Simulation summary

HSE06 run on cubic BAs, +1.8% shear strain between [110] and [001] finished: calculated smallest direct gap = 3.892 eV; vs lab value: unstrained BAs (F-43m): smallest direct gap = 4.12 eV (298 K, ellipsometry)
HSE06+D3(BJ) run on TeSe2 (C2), -2.25% biaxial strain in the (010) plane finished: calculated smallest direct gap = 1.395 eV
HSE06 run on CdZn2Te3 (P3m1), at 1.5 GPa finished: calculated smallest direct gap = 1.843 eV
r²SCANh run on Hg6STe5 (C222), on the lattice of Cd6STe5 (remark: doubtful: the k-points may have missed a band edge, or a crossing of bands) finished: calculated smallest direct gap = 0.165 eV
HSE06 run on Cs2KLaCl6 (Fm-3m) finished: calculated smallest direct gap = 6.368 eV
PBEsol run on GaAlN2 (P4/nmm), +4.5% shear strain between [110] and [001] finished: calculated smallest direct gap = 1.962 eV
WC run on ZnHfO3 (R3c), +1.5% uniaxial strain along [1-100] finished: calculated smallest direct gap = 3.430 eV
DD-r²SCANH+SOC run on K2HfBrI5 (I4mm) finished: calculated smallest direct gap = 3.747 eV
PBEsol run on KNaCa2Br6 (R3) finished: calculated smallest direct gap = 4.509 eV
PBEsol run on MgHgZn2Se4 (P-4m2) finished: calculated smallest direct gap = 0.681 eV
WC run on LaNaO2 (R-3m) finished: calculated smallest direct gap = 2.179 eV
HISS run on B2NP (R3m), -0.75% biaxial strain in the (0001) plane finished: calculated smallest direct gap = 2.901 eV, energy relative to the unstrained cell = 1.818 meV/atom, mean in-plane stress, positive in tension = -4.568 GPa
HSE06 run on Cs2Te5 (C2/m) finished: calculated smallest direct gap = 1.329 eV
WC run on SnSiO4 (Cmmm) finished: calculated smallest direct gap = 1.922 eV
AM05 run on CaAgP (F-43m) finished: calculated smallest direct gap = 0.169 eV
vdW-DF3-opt2 run on Ga4C2SSe (I-4) finished: calculated smallest direct gap = 1.405 eV
DD-RSH-CAM run on GaAl3N4 (P-43m), at 10 GPa finished: calculated smallest direct gap = 5.504 eV; vs lab value: Al0.75Ga0.25N (alloy, wurtzite, P63mc): band gap = 5.25 eV (film, 300 K, deep-UV photoluminescence)
MS-PBEl run on SnO2 (Cc) finished: calculated smallest direct gap = 2.478 eV; vs lab value: SnO2 (P42/mnm): band gap = 3.5 eV (approximate)
PBEsol+U run on HfSn3O8 (C222) finished: calculated smallest direct gap = 2.530 eV
HSE06 run on chalcopyrite CuAlS2, +1% uniaxial strain along [001] finished: calculated smallest direct gap = 3.166 eV; vs lab value: unstrained CuAlS2 (chalcopyrite, I-42d): band gap = 3.49 eV
HSE06 run on Li2CsI3 (P-4m2), at 4 GPa finished: calculated smallest direct gap = 4.978 eV
mTASK run on YCuOSe (P4/nmm) finished: calculated smallest direct gap = 2.676 eV; vs lab value: optical gap = 2.58 eV (polycrystal, bulk sample)
r²SCANh run on RbHS (Cmcm), on the lattice of KHS finished: calculated smallest direct gap = 4.461 eV
DD-RSH-CAM+SOC run on KTlCu4Nb2S8 (Pm), -1% biaxial strain in the (100) plane finished: calculated smallest direct gap = 3.026 eV
evGW@r²SCAN run on As4Se3Te3 (Cm) finished: calculated smallest direct gap = 0.750 eV
r2SCAN run on Be3HgTe4 (P-43m), -3% biaxial strain in the (110) plane finished: calculated smallest direct gap = 1.063 eV
PBEsol run on Cd2Zn2S3Se (Pm) finished: calculated smallest direct gap = 1.241 eV
r²SCAN+D3(BJ) run on Mg2Zn3S5 (R3m), +2.25% shear strain between [1-100] and [11-20] finished: calculated smallest direct gap = 2.955 eV
r2SCAN run on CsRb2Ir3S6 (Cm), +2% biaxial strain in the (001) plane finished: calculated smallest direct gap = 1.670 eV
HISS run on Li3Cl2At (Imm2), +2.4% biaxial strain in the (001) plane finished: calculated smallest direct gap = 4.742 eV
mBEEF run on SrO (F-43m), on the lattice of BaO finished: calculated smallest direct gap = 3.265 eV; vs lab value: unstrained SrO (phase not stated): smallest direct gap = 5.79 eV (2 K, at X)
HSE06 run on AlBN2 (Pm), at 5 GPa finished: calculated smallest direct gap = 4.624 eV